First-principles data

MACE-MPA-0 (machine-learned potential) predicts that Fe<sub>2</sub>B<sub>3</sub> (Cmcm, no. 63) (remark: without LO-TO splitting) has a highest Γ-point phonon frequency of 922 cm⁻¹. SevenNet-l3i5 (machine-learned potential) predicts that Mn<sub>3</sub>Pt<sub>4</sub>Ni<sub>4</sub> (Immm, no. 71) (remark: not the ground state; doubtful: it relaxed to a cell whose proportions differ from the given one's by over 8%) has a cell volume per atom of 13.4 A^3/atom. DFT-HSE06 predicts that chalcostibite CuSbS2 (Pnma) (-3.6% uniaxial strain along [010]) has a calculated smallest direct gap of 1.980 eV, a strain energy E<sub>s</sub> of 7.709 meV atom⁻¹ and a uniaxial stress (+ tensile, − compressive) of -3.197 GPa. Experimentally, unstrained CuSbS2 (Pnma) has a smallest direct gap of 1.6 eV (300 K, optical absorption). vdW-DF-cx gives 3C-AlN (external pressure of 12 GPa) a harmonic mean of the directional hole effective masses of 1.056 m_0. SevenNet-0 (machine-learned potential) gives PbZn2O3 (Immm) a Hill-averaged shear modulus G<sub>H</sub> of 36.06 GPa, an E<sub>Hill</sub> of 98.64 GPa, a VRH Poisson's ratio of 0.368, a longitudinal sound speed in the polycrystalline material of 4.615 km s⁻¹, a shear sound speed (polycrystalline) of 2.111 km s⁻¹ and a Debye temperature (elastic) of 299.7 K. HSE06+D3 gives C<sub>4</sub>H<sub>4</sub>O<sub>2</sub> (P-1, no. 2) a cell volume per atom of 10.2 A^3/atom. As measured, it has a volume of 10.54 Å³/atom (154 K, diffraction). DFT-PBEsol gives Fe<sub>5</sub>MnSi<sub>2</sub> (P-4m2, no. 115) a density ρ of 7.684 g/cm^3, a mean NN distance of 2.389 Å, a lattice parameter a of 3.907 Å, a lattice parameter c of 5.526 Å and an average nearest-neighbor distance at the 8-coordinate Mn site of 2.398 Å. r²SCAN+D3(BJ) gives C<sub>4</sub>H<sub>8</sub>Cl<sub>2</sub>N<sub>8</sub>Zn (P2<sub>1</sub>/c, no. 14) a CBM effective mass of 2.74 m_0. DFT-HSE06 predicts that Rb<sub>2</sub>TeO<sub>2</sub>F<sub>4</sub> (I4/m, no. 87) (-2.25% axial strain in the [100] direction) (remark: doubtful: two programs disagree under PBEsol) has an extinction coefficient κ (λ = 193 nm) of 0.089. DFT-PBEsol predicts that MgIn2N (P63/mmc) has a ΔH<sub>f</sub> of 0.09 eV atom⁻¹. LDA (VWN) predicts that TiAu<sub>2</sub>Al (P4/mmm, no. 123) has a net magnetization of 0.00 μ_B/atom. DFT-HSE06 gives NaScAg<sub>2</sub>Cl<sub>6</sub> (R3, no. 146) a lattice parameter a of 6.831 Å, a lattice parameter c of 18.24 Å, a density ρ of 3.354 g/cm^3, a mean NN distance of 2.557 Å, a minimum first-shell coordination distance d<sub>min</sub> of Sc of 2.499 Å and a largest Sc–ligand distance in the first coordination shell of 2.506 Å. DFT-r2SCAN gives KGaC2O6 (R-3) a CBM effective mass of 1.01 m_0. DFT-PBEsol predicts that Ba<sub>2</sub>Cd<sub>4</sub>InSi<sub>3</sub> (P-4m2, no. 115) has a lowest ω<sub>opt</sub>(Γ) (< 0 if imaginary) of 23.20 cm⁻¹. rVV10 predicts that C<sub>6</sub>H<sub>11</sub>NO<sub>2</sub> (Pna2<sub>1</sub>, no. 33) (external pressure of 4 GPa) has a calculated band-gap energy of 4.47 eV. DFT-PBEsol gives Ag2ZnAlTe4 (Fmm2, #42) a mean density of states in a window of roughly ±0.4 eV centred on E<sub>F</sub> of 0.414 states/eV per atom and an energy relative to the I-4 ordering of -0.946 meV atom⁻¹. LDA (VWN) predicts that MnMoP2 (P63/mmc) has a mean density of states in a window of roughly ±0.2 eV centred on E<sub>F</sub> of 0.569 states/eV per atom and a highest spin magnetic moment among all atomic sites of 1.676 μB. MACE-MPA-0 (machine-learned potential) predicts that VCrB<sub>4</sub> (Pmma, no. 51) (remark: without LO-TO splitting) has a highest Γ-point phonon frequency of 936 cm⁻¹. MACE-MPA-0+D3(BJ) (machine-learned potential) predicts that MgZnIn<sub>4</sub>O<sub>8</sub> (Amm2, no. 38) (remark: without LO-TO splitting) has a highest Γ-point phonon frequency of 596 cm⁻¹. DD-PBE0 predicts that Sr<sub>2</sub>TeCl<sub>2</sub> (R-3m, no. 166) (lattice parameters set to Sr<sub>2</sub>TeBr<sub>2</sub> values) has a calculated smallest direct gap of 4.745 eV. PET-OMAD-S (machine-learned potential) gives Sr<sub>2</sub>Cu<sub>2</sub>O<sub>5</sub> (Pbam, no. 55) (-1.2% axial strain in the [100] direction) a cell volume per atom of 12.1 A^3/atom. DFT-r2SCAN predicts that VW2Si6 (Immm) (-0.8% uniaxial strain along [100]) has a cell volume per atom of 13.1 A^3/atom. DFT-r2SCAN predicts that SrSnO<sub>3</sub> (Imma, no. 74) (+1.2% axial strain in the [010] direction) has a strain energy E<sub>s</sub> of 1.251 meV atom⁻¹ and a uniaxial stress (+ tensile, − compressive) of 2.718 GPa. DFT-r2SCAN gives Mn<sub>4</sub>N (Pm-3m, no. 221) (-0.8% axial strain in the [111] direction) a calculated band-gap energy of 0.00 eV. PBEsol+DMFT gives MgFeIrSn (F-43m) a largest persistent d-electron local moment in the paramagnet of 1.367 μB, a largest instantaneous d-shell magnetic moment of 2.068 μB and a mass enhancement m*/m of 2.362. DFT-r2SCAN gives Ta<sub>2</sub>MoO<sub>8</sub> (Cmm2, no. 35) a harmonic mean of the directional hole effective masses of 2.371 m_0 and a median ħω of optical transitions of 5.676 eV. MS-B86bl gives Y5Ge2O12 (C2/m) (remark: doubtful: it includes the strain energy of another functional's geometry) a ΔH<sub>f</sub> of -2.83 eV atom⁻¹. PET-OMAD-S (machine-learned potential) predicts that Zr<sub>5</sub>TaSi<sub>4</sub> (P4/m, no. 83) has a cell volume per atom of 17.7 A^3/atom. DD-r²SCANH gives CSe<sub>2</sub> (P4<sub>2</sub>/mnm, no. 136) a calculated band-gap energy of 4.48 eV. DFT-r2SCAN gives Ba<sub>4</sub>Co (Fdd2, no. 43) (remark: doubtful) a ΔH<sub>f</sub> of 0.25 eV atom⁻¹. GLLB-SC predicts that trirutile-type Li<sub>2</sub>TiF<sub>6</sub> (external pressure of 9 GPa) has a calculated band-gap energy of 7.73 eV. DFT-PBEsol gives Sc<sub>2</sub>CuAgO<sub>4</sub> (C2/m, no. 12) (external pressure of 4.5 GPa) a harmonic mean of the directional hole effective masses of 1.215 m_0.